How well do first-principles methods describe C48H26N20 (P-1)?

Volume: calculated: rVV10 10.58 Å³/atom | experiment: 10.90 Å³/atom (200 K, diffraction)